Simulation summary

Crystal; Symmetry; Case; lab value; Method; Remark; Result
Rh(110) surface; Fm-3m, #225; film 8.0 angstroms in thickness; work function 4.8 eV ((110) face); DFT-LDA; -; workfunction 4.9 eV
fluorite-type CoSi2; Fm-3m; -; formation enthalpy -23.6 kcal/mol, or -0.341 eV/atom (CaF2 type, 298 K); MACE-MPA-0 (machine-learned potential); -; formation energy per atom -0.5 eV/atom
rock-salt ZrC; Fm-3m; (110) surface, 11.6 Å film; ZrC (Fm-3m): mean surface energy 0.9 J/m²; r2SCAN meta-GGA; -; surface energy σ 3.5 J m⁻²
HgZnSeTe(11-20) surface; R3m, #160; film 4.3 angstroms in thickness; -; DFT-LDA; -; CBM depth below vacuum 4.1 eV
LuAl₂GaO₆; Cm, #8; -; -; DFT (PBE); -; enthalpy of mixing ΔH_mix from the Cm end members LuGa₃O₆ and LuAl₃O₆ -4.811 meV per atom
ordered Sn₀.₁₂₅Ge₀.₈₇₅; P-43m, #215; neutral interstitial O, periodic cell with 32 atoms; -; r2SCAN meta-GGA; -; density of electronic states g(E) within roughly 0.4 eV on either side of the Fermi level 0.032 states/eV per atom
CsCuCl₂Br; Cmcm, #63; -; -; DFT (PBEsol); -; frequency of the lowest Γ-point optical mode (negative values denote imaginary frequencies) -56.15 1/cm
CsB₃C₅; Amm2, #38; neutral C antisite on the B site (next to 2 B and 1 C), pure-element reservoirs, 36-atom supercell; -; DFT-LDA; doubtful: it includes the strain energy of another functional's geometry; formation enthalpy -1.7 eV